Calculated properties

Calculations on orthorhombic ZnMgSiO₄ (Imma, no. 74) with SevenNet-0 (machine-learned potential) yield a Hill shear modulus of 88.97 GPa and a VRH Young's modulus of 229.2 GPa.

With PET-MAD-S 1.6 (machine-learned potential), we obtain for maldonite (BiAu₂) a Hill shear modulus of 18.23 GPa, a VRH Young's modulus of 51.94 GPa, an elastic stiffness c11 of 133.4 GPa, an elastic stiffness c12 of 104.9 GPa, an elastic stiffness c44 of 21.49 GPa and a ν_VRH of 0.424.

Measurements on GeTe (R3m) find a shear modulus of 23.4 GPa (ultrasonic pulse-echo time of flight), a Young's modulus of 50.9 GPa (resonant ultrasound spectroscopy at room temperature) and a Poisson's ratio of 0.27 (resonant ultrasound spectroscopy at room temperature). With PET-MAD-S 1.6 (machine-learned potential), we obtain for cubic GeTe (Fm-3m) a Hill shear modulus of 37.14 GPa, a VRH Young's modulus of 89.05 GPa, an elastic stiffness c11 of 147.2 GPa, an elastic stiffness c12 of 0.33 GPa, an elastic stiffness c44 of 22.65 GPa and a ν_VRH of 0.199.

Calculations on tetragonal ZnCdMn₂O₄ (P4/mmm, no. 123) with SevenNet-l3i5 (machine-learned potential) (remark: not the ground state) yield a Hill shear modulus of 45.08 GPa, a VRH Young's modulus of 123.1 GPa, an elastic stiffness c11 of 199.6 GPa, an elastic stiffness c12 of 131.7 GPa, an elastic stiffness c13 of 127.7 GPa and an elastic stiffness c33 of 196.9 GPa.